N12-SX gives a (100) slab of BaMgAsF (space group P4/nmm, no. 129) (film thickness 13.1 Å) a calculated VBM–CBM gap of 2.0 eV.

DD-RSH-CAM predicts that BaAu₂SnSe₄ (space group I222, no. 23) has a calculated VBM–CBM gap of 1.9 eV.

vdW-DF2 gives the (010) surface of BaAuSbTe3 (space group P21/m) (11.1 Å film) a calculated VBM–CBM gap of 0.8 eV.

r²SCAN predicts that Cd2HgS3 (space group Imm2) has a calculated VBM–CBM gap of 0.9 eV.

HSE12s predicts that a (100) slab of RuIn₃ (space group P4₂/mnm, no. 136) (film thickness 10.5 Å) (remark: doubtful: the run may have ended in a false, metastable or unconverged electronic or spin state) has a calculated VBM–CBM gap of 0.0 eV.

HSE06 gives TaO2 (space group I41/a) a calculated VBM–CBM gap of 1.1 eV. Experimentally, TaO2 (P42/mnm) has a band gap of 0.3 eV (film, spectroscopic ellipsometry).

AM05 gives ordered Ba₀.₅Sr₀.₅Cd₁.₅Hg₀.₅ (space group R3m, no. 160) a calculated VBM–CBM gap of 0.0 eV.

HSE06 gives ZrTiN (space group C2/m) a calculated VBM–CBM gap of 0.0 eV.